DFT (r2SCAN) run on ScIn3S6 (space group R3, No. 146) (remark: without LO-TO splitting) finished: highest optical phonon frequency at Γ = 337 1/cm
DFT-LDA run on Se (space group C2/m, No. 12) (remark: without LO-TO splitting) finished: highest optical phonon frequency at Γ = 358 1/cm; vs experimental value: Se (trigonal, P3121): highest zone-centre phonon = 233 cm⁻¹ (vibrational spectroscopy)
MACE-MPA-0 (machine-learned potential) run on AgZnScSe3 (space group Cm, No. 8), on the lattice of AgZnGaSe3 (remark: without LO-TO splitting) finished: highest optical phonon frequency at Γ = 288 1/cm
hybrid DFT (HSE06) run on Pd4Se (space group P-421c), +3.6% uniaxial strain along [001] (remark: without LO-TO splitting) finished: highest optical phonon frequency at Γ = 229 1/cm
PET-OMat-S+D3(BJ) (machine-learned potential) run on TiSnS4 (space group P3m1, No. 156), -3% biaxial strain in the (0001) plane (remark: without LO-TO splitting) finished: highest optical phonon frequency at Γ = 394 1/cm
DFT (PBEsol) run on PbWF6 (space group Fm-3m, No. 225) (remark: without LO-TO splitting) finished: highest optical phonon frequency at Γ = 589 1/cm
PET-MAD-S 1.6 (machine-learned potential) run on BGa4P4Sb (space group R3m, No. 160) (remark: without LO-TO splitting) finished: highest optical phonon frequency at Γ = 602 1/cm
DFT (PBEsol) run on Pb3ZnSTe3 (space group R3m, No. 160) (remark: without LO-TO splitting) finished: highest optical phonon frequency at Γ = 191 1/cm
DFT (PBEsol) run on Li2HgBr4 (space group I-42m, No. 121), at 1 GPa (remark: without LO-TO splitting) finished: highest optical phonon frequency at Γ = 344 1/cm
DFT (PBEsol) run on B3N2P (space group P3m1, No. 156) (remark: without LO-TO splitting) finished: highest optical phonon frequency at Γ = 1050 1/cm
DFT (PBEsol) run on ScAl2N3 (space group P3m1) (remark: without LO-TO splitting) finished: highest optical phonon frequency at Γ = 765 1/cm
DFT (PBEsol) run on Zr2NbB6 (space group P6/mmm) (remark: without LO-TO splitting) finished: highest optical phonon frequency at Γ = 814 1/cm
DFT (PBEsol) run on MgSnO3 (space group R3c) (remark: without LO-TO splitting) finished: highest optical phonon frequency at Γ = 667 1/cm
DFT (r2SCAN) run on InGa2Al3Sb6 (space group P3m1, No. 156), at 4 GPa (remark: without LO-TO splitting) finished: highest optical phonon frequency at Γ = 352 1/cm
DFT (PBEsol) run on HfNb2CN2 (space group Immm) (remark: without LO-TO splitting) finished: highest optical phonon frequency at Γ = 666 1/cm
DFT (PBEsol) run on NbMo2Si6 (space group C222), -2% biaxial strain in the (001) plane (remark: without LO-TO splitting) finished: highest optical phonon frequency at Γ = 426 1/cm